DFT results

formula; symmetry; system; theory; remark; theoretical band gap [eV]; observed
W2Mo3S2Se8; Cm; sheet, 2 layers; HSE12s; -; 1.61; -
V3Ir(110) surface; Fm-3m; slab thickness = 4.2 Å; HSE; -; 0.00; bulk V3Ir (A15, Pm-3n): band gap = 0 eV (a metal, no gap)
Ti3B4; Immm; (010) surface, 8.1 Å film; r²SCAN+rVV10; -; 0.00; -
CsCdBr2Cl; P4/mmm; -; HSE06@PBE; -; 2.01; -
NpN; Fm-3m; -; HISS; -; 0.00; band gap = 0 eV (NaCl type, metallic, no gap)
IrRhGe4(100) surface; I4_1/amd; slab thickness = 8.3 Å; HSE03+SOC; -; 0.00; -
BaPdCuGa2; P4/nmm; -; r²SCAN; -; 0.00; -
Mg5ZnGa4; P4/mmm; -; HISS; -; 0.00; -
A-type Pu2O3(0001) surface; -; slab thickness = 11.7 Å; r²SCAN; doubtful; 0.00; -
CaBiO2Cl(001) surface; P2_1/m; slab thickness = 14.9 Å; HSE; -; 4.70; -
NbRh2Al; -; (110) film, thickness ≈ 8 Å, Ga substituted for the outermost Al; BEEF-vdW; -; 0.00; -
ScInW2O8; P-3m1; -; r²SCAN; -; 3.46; -
Co6Zn2CdSi3; Cmmm; -; GGA-PBEsol; doubtful: it relaxed to a cell whose proportions differ from the given one's by over 8%; 0.00; -
MnNiF6; R-3; (11-20) surface, 4.9 Å film; HISS; -; 3.24; -
Hf2Ni4ZnIn; -; (10-10) film, about 7 Å thick, with Co for the outermost Ni; GGA-PBEsol; -; 0.00; -
MgSc3Zn; Cmcm; -; GGA-PBEsol; -; 0.00; -
ScTiIr(10-10) surface; P-62m; slab thickness = 3.8 Å; HSE; -; 0.00; -
FePt2(001) surface; I4/mmm; slab thickness = 22.6 Å; HSE; -; 0.00; -
NiCu; Pnma; (100) surface, 7.0 Å film; GGA-PBEsol; -; 0.00; -
IrPt3Ni3(0001) surface; R-3; slab thickness = 8.6 Å; HISS; -; 0.00; -
LaY3Au2; P4/mmm; -; SOGGA; -; 0.00; -
Ca2AuGa; Fm-3m; (110) surface, 5.1 Å film; HSE; -; 0.00; -
V2AgO6(100) surface; P-1; slab thickness = 10.4 Å; HSE; -; 1.53; -
cotunnite PbCl2; Pnma; (001) surface, 5.0 Å film; evGW0@PBEsol; -; 5.02; PbCl2 (Pnma): band gap = 4.86 eV (probably a direct gap, at an unstated temperature, from optical spectra, on microcrystals embedded in NaCl)